V4Cu3O12 (Im-3, No. 204) | r2SCAN | bulk modulus K: 243 GPa
ordered Ta0.5Nb0.5N (P-6m2, No. 187) | r2SCAN | bulk modulus K: 347 GPa
Ni8MnV3 (Fmmm, No. 69) | r2SCAN | bulk modulus K: 211 GPa
Mo7Nb5Ba9O36 (C2, No. 5) | PBEsol | bulk modulus K: 198 GPa
NaCaNi2N2 (P42/nnm) | r2SCAN | bulk modulus K: 99 GPa
WNiN2 (P6_3/mmc, No. 194) | r2SCAN | bulk modulus K: 296 GPa
AlIn3Fe2CoO10 (P2/m, No. 10) | r2SCAN+U | bulk modulus K: 186 GPa
Ga2CoMn3Ti2 (Pn-3m, No. 224) | r2SCAN | bulk modulus K: 86 GPa
WNb7Ti2Se16 (P-6m2, No. 187) | r2SCAN+rVV10 | bulk modulus K: 77 GPa
OsScBa4Li2O6F6 (I4/mmm, No. 139) | r2SCAN+rVV10 | bulk modulus K: 112 GPa
Ga4Pt2Sc (R-3m, No. 166) | PBEsol | bulk modulus K: 136 GPa
Al5In4Be4LiSi6N20 (Pc, No. 7) | r2SCAN | bulk modulus K: 197 GPa
hexagonal manganese telluride | r2SCAN+rVV10 | bulk modulus K: 56 GPa; vs experiment: bulk modulus = 54 GPa
CuCrS2 (copper chromium disulfide) (R3m, No. 160) | r2SCAN | bulk modulus K: 101 GPa
Cs20P6SI14 (P-3, No. 147) | r2SCAN | bulk modulus K: 9 GPa
Mn3NaO6 (Cmcm, No. 63) | r2SCAN+U+rVV10 | bulk modulus K: 71 GPa
cubic lithium zinc antimonide | r2SCAN+rVV10 | bulk modulus K: 53 GPa
Mg2FeH6 (magnesium iron hydride) (Fm-3m, No. 225) | r2SCAN | bulk modulus K: 85 GPa; vs experiment: bulk modulus = 75.4 GPa (powder, high-pressure synchrotron X-ray diffraction)
Gd2Mo3O12 (Pba2) | r2SCAN | bulk modulus K: 43 GPa
Rb3K4Mg8Ga8(NO)F48·H2O (P1, No. 1) | r2SCAN | bulk modulus K: 51 GPa
MoMnN (Pmn2_1, No. 31) | PBEsol | bulk modulus K: 243 GPa
Ga3MoO6 (Ia-3) | r2SCAN | bulk modulus K: 212 GPa
La2Pd3Pb5 (Cmc21) | r2SCAN | bulk modulus K: 74 GPa
Sr2CoO3Br (P21/m) | r2SCAN+U+rVV10 | bulk modulus K: 54 GPa